Au3Zn [Immm], lattice fixed to that of Au3Al
functional: PBEsol
optical reflectivity at a wavelength of 589 nm: 73.30 %
index of refraction at 589 nm: 1.296
imaginary part of the refractive index at 589 nm: 3.760
index of refraction at 193 nm: 1.397
imaginary part of the refractive index at 193 nm: 1.657

Pb5SSeTe3 [R3m]
functional: r2SCAN
D_calc: 6.087 g cm⁻³
average distance from each atom to its closest neighbor: 2.940 Å
unit cell dimension a: 4.319 Å
cell length c: 77.48 Å
mean bond length between the Pb site and its 4 nearest neighbours: 3.110 Å

IrNi3Ge2Si2 [Amm2]
functional: SevenNet-0 (machine-learned potential)
remark: doubtful: it relaxed to a cell whose proportions differ from the given one's by over 8%
V/N: 13.1 Å3/atom

Zr8In4Al3Ga [I4/mmm]
functional: r2SCAN
average DOS within approximately ±0.4 eV of the Fermi level: 0.583 states/eV per atom

K2TeBrCl5 [I4mm], uniaxial strain ∥ [100]: -1.2%
functional: B3PW91
calculated energy band gap: 3.44 eV

zinc-blende SrO
functional: MACE-MPA-0 (machine-learned potential)
V/N: 22.7 Å3/atom
measured: SrO (Fm-3m): volume = 17.01 Å³/atom (diffraction)

LaY4LuO9 [Cm]
functional: PBEsol
V/N: 13.8 Å3/atom

AlB2-type TiB2
functional: r2SCAN
D_calc: 4.519 g cm⁻³
average distance from each atom to its closest neighbor: 1.956 Å
unit cell dimension a: 3.025 Å
cell length c: 3.223 Å
mean bond length between the Ti site and its 12 nearest neighbours: 2.376 Å
measured: density = 4.52 g/cm³ (hexagonal, theoretical density), a = 3.031, c = 3.238 Å (diffraction)